Ni (I4/mmm), at 8 GPa; WC; total magnetic moment per atom 0.57 Bohr magnetons per atom; vs lab value: Ni (Fm-3m) at ambient pressure: saturation moment per atom = 0.62 μB (experimental value quoted from the CRC Handbook)
rhombohedral BaTi2ZrO6 (R32, #155), at a pressure of 6 GPa; r²SCAN; total magnetic moment per atom 0.20 Bohr magnetons per atom
trigonal YVZr2 (P3m1, #156); LDA; total magnetic moment per atom 0.28 Bohr magnetons per atom
tetragonal SrCaRu2O6 (P4/mmm, #123), at a pressure of 4 GPa; GGA-PBEsol (remark: doubtful); total magnetic moment per atom 0.33 Bohr magnetons per atom
tetragonal Sr2TiRuO6 (P4/mmm, #123), at a pressure of 3 GPa; GGA-PBEsol; total magnetic moment per atom 0.05 Bohr magnetons per atom
CaYFe4O7 (C2); PBE+U; total magnetic moment per atom 0.00 Bohr magnetons per atom
tetragonal La2FeAlO6 (P4/mmm, #123); GGA-PBE (remark: doubtful); total magnetic moment per atom 0.23 Bohr magnetons per atom
rhombohedral Mg4CoPt4Sn6 (R3m, #160); GGA-PBE; total magnetic moment per atom 0.00 Bohr magnetons per atom